Crystal & Space group & Case & Theory & Remark & Result & measured \\
\hline
(010) alpha′-gallium sesquisulfide surface & Cc, #9 & 6.6 Å thick layer & PBE+D3(BJ) & - & ionisation energy 5.96 eV & - \\
(10$\bar{1}$0) MgGdGa surface & P$\bar{6}$2m, #189 & 18.8 Å thick layer & r²SCAN & - & electron work function 3.16 eV & - \\
(11$\bar{2}$0) MgZrN$_2$ surface & R$\bar{3}$m, #166 & 8.0 Å thick layer & rVV10 & - & ionisation energy 4.05 eV & - \\
Hf4Se4Te3S & P3m1 & sheet, 2 layers & r²SCAN & doubtful: so small a gap may close between the k-points & computed E$_g$ 0.09 eV & - \\
(001) HfTiSi$_4$ surface & P2/c, #13 & 6.1 Å thick layer & PBE & - & surface energy σ 1.77 J m-2 & - \\
GeO2 & I41/amd & S substituting for O, 1 in 20 & PBEsol & - & unit-cell edge length a 3.788 Å; lattice constant c 9.155 Å; mean dopant-site bond length (CN = 3) 2.219 Å; volume change per atom 4.023 % & - \\
α-TiCl3 & R-3 & - & LDA & - & N(E) within ~0.2 eV of E$_F$ 0.682 states/eV per atom; degree of spin polarisation around E$_F$ 95.72 %; highest spin moment of any atom 0.840 μ_B & - \\
Pr$_2$O$_3$ (praseodymium sesquioxide) & P$\bar{3}$m1, #164 & (0001) slab, 5.9 Å thick layer & PBEsol & - & computed E$_g$ 0.00 eV & bulk Pr2O3 (P-3m1): band gap 3.9 eV (single crystal, optical absorption edge) \\
Ba$_2$HfZrO$_6$ & P4/mmm, #123 & neutral Hf antisite on the Ba site (Hf$_{\mathrm{Ba}}$), vs. pure elements, 30 atoms/cell & SevenNet-l3i5 (machine-learned potential) & - & energy of formation 4.27 eV & - \\
(11$\bar{2}$0) IrCuAl$_4$ surface & R$\bar{3}$m, #166 & 6.2 Å thick layer & PBE & - & N(E) within ~0.2 eV of E$_F$ 0.523 states/eV per atom & - \\
orthorhombic GeS & Pnma & sheet, 2 layers & GLLB-SC & - & electron effective mass 0.40 m0 & - \\
Co (cobalt) & - & thin film exposing the (0001) face, approximately 14 Å thick, with Ag on the outermost Co sites & vdW-DF-C09 & - & net spin moment 1.11 μ_B/atom & - \\